First-principles data

Q: What does GW (G0W0 from PBEsol) give for orthorhombic BN (space group Fmm2) (ε_biax = -0.5% in the (010) plane)?
A: The theoretical minimum vertical band gap is 6.300 eV.
In the lab, BN (hexagonal (layered), P63/mmc) shows a smallest direct gap of 6.42 eV (film, 300 K, photocurrent excitation spectroscopy).

Q: What does PBE0@PBE give for MgGeN2 (space group R3m)?
A: The theoretical minimum vertical band gap is 2.115 eV.
In experiments on MgGeN2 (Pna21), the band gap is 4.28 eV (film, optical transmittance).

Task: estimate the HSEsol result for trigonal AlInN3Sc (space group P3m1).
Answer: theoretical minimum vertical band gap 3.500 eV

Task: estimate the PBE result for rhombohedral ordered Ga0.5Al0.5N (space group R-3m) (+2% biaxial (11-20) strain at constant perpendicular cell length).
Answer: theoretical minimum vertical band gap 2.448 eV

Task: estimate the r²SCAN result for rhombohedral BrKS3 (space group R3m).
Answer: theoretical minimum vertical band gap 1.990 eV

Task: estimate the GW (G0W0 from LDA) result for marcasite FeS2 (space group Pnnm).
Answer: theoretical minimum vertical band gap 1.097 eV

Task: estimate the revTPSS result for rocksalt CsH.
Answer: theoretical minimum vertical band gap 2.837 eV
Experiment gives CsH (Fm-3m) a band gap of 4.4 eV (at zero pressure).

Task: estimate the PBE0 result for B1 CaSe.
Answer: theoretical minimum vertical band gap 4.709 eV
As measured, CaSe (Fm-3m) has a smallest direct gap of 4.9 eV (NaCl type, single crystal, 2 K, direct gap at X point).